First-principles data

crystal	symmetry	case	experiment	theory	remark	result
alpha-Mg$_{2}$C$_{3}$	-	-	-	LDA	-	Voigt–Reuss–Hill shear modulus 44.85 GPa; Young's modulus (Voigt–Reuss–Hill average) 116.5 GPa; polycrystalline Poisson's ratio ν (Hill average) 0.299; longitudinal acoustic velocity (polycrystalline average) 8.296 km/s; isotropic aggregate V$_{S}$ 4.445 km/s; Debye characteristic temperature from elastic data 638.8 K
tetragonal BaAuZn$_{2}$Ga	No. 107	neutral Ga self-interstitial, 25-atom supercell, referenced to the pure elements	-	rev-vdW-DF2	doubtful: it includes the strain energy of another functional's geometry	ΔE$_{f}$ 1.1 eV
orthorhombic Ca$_{2}$Ni(010) slab	No. 62	t$_{film}$ = 7.9 Å	-	HSE06	-	calculated band-gap energy 0.0 eV
triclinic Ta$_{3}$NbC	No. 2	neutral Ta vacancy (site 2 of 3), calculated in a cell of 30 atoms	-	r2SCAN+SOC	-	electronic DOS in a window of about ±0.4 eV centered on the Fermi energy 0.698 states/eV per atom
antiperovskite PdCu$_{3}$N	-	B substituting for N, site fraction 1/7	-	HSE06	-	energy of substitution 0.3 eV
Sc2InN3	Cmcm	(001) surface, 9.1 Å film	-	r2SCAN+D3(BJ)-ATM	-	CBM depth below vacuum 2.3 eV
orthorhombic MoBr$_{3}$	No. 59	neutral Cu interstitial, bromine-rich, 32 atoms/cell	-	r2SCAN+rVV10	doubtful: it includes the strain energy of another functional's geometry	ΔE$_{f}$ 1.8 eV
orthorhombic TaIr	No. 51	W substituting for Ta (site 1 of 2), site fraction 1/12	-	r2SCAN	-	lattice parameter along the a axis 13.76 Å; b lattice parameter 2.852 Å; c lattice constant 4.825 Å; average distance from the dopant site to its 12 nearest neighbors 2.798 Å; relative change in mean atomic volume -0.524 %
Mg2Sc2Pt3	R-3m	neutral Pt-on-Sc antisite, 49-atom cell, from the pure elements	-	PBEsol	-	ΔE$_{f}$ 1.8 eV
monoclinic VSnS$_{4}$(001) slab	No. 14	t$_{film}$ = 9.3 Å	-	PBEsol	-	work function 4.8 eV
monoclinic CuCdAlS$_{3}$	No. 8	neutral S vacancy (next to 1 Al, 2 Cd and 1 Cu), calculated in a cell of 36 atoms	-	DD-r2SCANH	-	calculated width of the largest electronic gap close to E$_{F}$ 2.087 eV; calculated energy gap between occupied and unoccupied states 2.087 eV
HfTa$_{2}$Nb$_{2}$	-	(0001)-oriented film, thickness: approx. 10 Å, indexing: ordered cell, substitution: V for outermost Ta	-	r2SCAN	-	work function 4.1 eV
rhombohedral CaPd$_{3}$Au$_{2}$(0001) slab	No. 166	t$_{film}$ = 21.0 Å	-	SCAN+rVV10	doubtful: it includes the strain energy of another functional's geometry	surface energy 1.3 J/m^2
η-AuSn$_{4}$(010) slab	No. 68	t$_{film}$ = 5.9 Å	-	r2SCAN+D3(BJ)+SOC	-	work function 3.8 eV
rhombohedral MgBe$_{2}$Zn$_{2}$S$_{5}$	No. 160	-	-	SevenNet-l3i5 (machine-learned potential)	-	C44 23.37 GPa; polycrystalline Poisson's ratio ν (Hill average) 0.325; longitudinal acoustic velocity (polycrystalline average) 6.233 km/s; isotropic aggregate V$_{S}$ 3.172 km/s; Debye characteristic temperature from elastic data 401.0 K
AgCuS6	P-1	-	-	r2SCAN+D3(BJ)	-	electronic DOS in a window of about ±0.4 eV centered on the Fermi energy 0.285 states/eV per atom
tetragonal Ni$_{3}$InAl$_{2}$(110) slab	No. 123	t$_{film}$ = 8.3 Å	-	r2SCAN	-	work function 4.7 eV
ilmenite-type MgGeO$_{3}$	-	-	MgGeO3 (Pbca): optical gap 5.68 eV (polycrystal, 295 K, diffuse reflectance)	HSE06	-	calculated width of the largest electronic gap close to E$_{F}$ 6.006 eV; calculated energy gap between occupied and unoccupied states 6.006 eV
Na$_{3}$H$_{2}$I	-	(100)-oriented film, thickness ≈ 9 Å, indices referred to the ordered cell	-	HISS	-	calculated minimum vertical band gap 4.752 eV
monoclinic HfZr$_{4}$BN$_{4}$	No. 8	-	-	SCAN+rVV10	doubtful: it includes the strain energy of another functional's geometry	excess enthalpy over a mechanical mixture of I4/m Hf$_{5}$BN$_{4}$ and I4/m Zr$_{5}$BN$_{4}$ 1.917 meV atom⁻¹
Pd3Bi	Pmma	neutral Bi vacancy (site 1 of 2), 32-atom cell, Bi-rich	-	r2SCAN	-	ΔE$_{f}$ 2.4 eV
tetragonal PtAl$_{4}$Ge(101) slab	No. 123	t$_{film}$ = 13.8 Å	-	HISS+SOC	-	electronic DOS in a window of about ±0.2 eV centered on the Fermi energy 0.121 states/eV per atom
tetragonal AgBSe$_{2}$(110) slab	No. 122	t$_{film}$ = 4.0 Å	-	PBEsol	-	ionization potential 5.9 eV
CsAuC2	P4/mmm	-	-	HSEsol	-	calculated band-gap energy 2.8 eV